DFT results

According to PET-MAD-S 1.6 (machine-learned potential), Sc₂InN₃ in I4/mmm (-0.5% (001) biaxial strain) has a volume of 11.7 Å³ per atom.
According to PW91, a sheet of GeSe (+1% biaxial strain in its plane) has an electron affinity of 3.53 eV.
According to PBE, PbTiO₃ in Pm3̄m (using the PbHfO₃ cell parameters) has a Poisson's ratio (Hill average) of 0.240, a longitudinal speed of sound in a polycrystal of 4.777 km/s, a transverse speed of sound in a polycrystal of 2.793 km/s and an elastic Debye temperature of 379.6 K. In experiments on unstrained PbTiO3 (phase not stated), the Poisson's ratio is 0.2 (approximate, ceramic with PbTiO3 main phase). In experiments on unstrained PbTiO3 (P4mm), the Debye temperature is 337 K (polycrystal, calorimetric, specific heat).
At the PBE+D3(BJ) level, RbF in F4̄3m shows a bulk modulus of 19 GPa. Experiment gives RbF (rocksalt, Fm-3m) a bulk modulus of 26.2 GPa (293 K).
At the LDA level, CuAlI₃Br in Cm shows a mean electron effective mass of 0.61 electron masses.
According to PET-OMAD-S (machine-learned potential), Cs₂SnI₆ in Fm3̄m (-2% uniaxial strain parallel to [001]) (remark: without LO-TO splitting) has a highest zone-center phonon frequency of 162 cm⁻¹.
At the MACE-MPA-0 (machine-learned potential) level, B1 CrN (remark: not the ground state) shows a volume of 8.7 Å³ per atom. In experiments on it, the volume is 8.92 Å³/atom (diffraction).
At the PBE level, Ti₄Fe₂O in C2/m (+1% (001) biaxial strain) (remark: doubtful) shows a density of states within about 0.2 eV of the Fermi level of 0.948 states/eV per atom, an energy relative to the unstrained cell of 1.850 meV/atom and a mean in-plane stress, positive in tension of 2.206 GPa.
According to HSE06, LiAgMn₂O₄ in P2/m (FM ordering) has a largest spin moment on one atom of 3.765 μB.
At the LDA level, Ti₃MoSi₃Ge in Pm shows a density of states within about 0.2 eV of the Fermi level of 0.601 states/eV per atom.
At the PET-MAD-S 1.6 (machine-learned potential) level, Ca₂Sb in I4/mmm (using the Ca₂Bi cell parameters) shows a shear modulus (Hill average) of 25.63 GPa, a Young's modulus (Hill average) of 60.95 GPa, an elastic constant C11 of 61.23 GPa, an elastic constant C12 of 13.96 GPa, an elastic constant C13 of 15.41 GPa and an elastic constant C33 of 85.42 GPa.
According to r2SCAN+D3(BJ)-ATM, Ba2BiNbO6 in P4/mmm (at 5 GPa) has a volume of 15.1 Å³ per atom.
According to PBEsol, KInP₂S₇ in C2 (-2.25% (001) biaxial strain) (remark: doubtful) has a shortest distance from K to its first shell of neighbours of 3.299 Å and a longest distance from K to its first shell of neighbours of 3.492 Å.
At the optB88-vdW level, Mn₃Co₃Ni₂N₂ in Pmmm (remark: doubtful: it includes the strain energy of another functional's geometry) shows an energy relative to the P-4m2 order of -3.602 meV/atom.
According to AM05, cubic SnTe has a bulk modulus of 46 GPa. When it is measured, the bulk modulus is 43.3 GPa (cubic, single crystal, 250 K, from single-crystal elastic constants).
At the GFN1-xTB (tight binding) level, w-BN (-2.25% (0001) biaxial strain) shows a volume of 5.7 Å³ per atom. Experiment gives unstrained BN (F-43m) a volume of 5.91 Å³/atom (diffraction).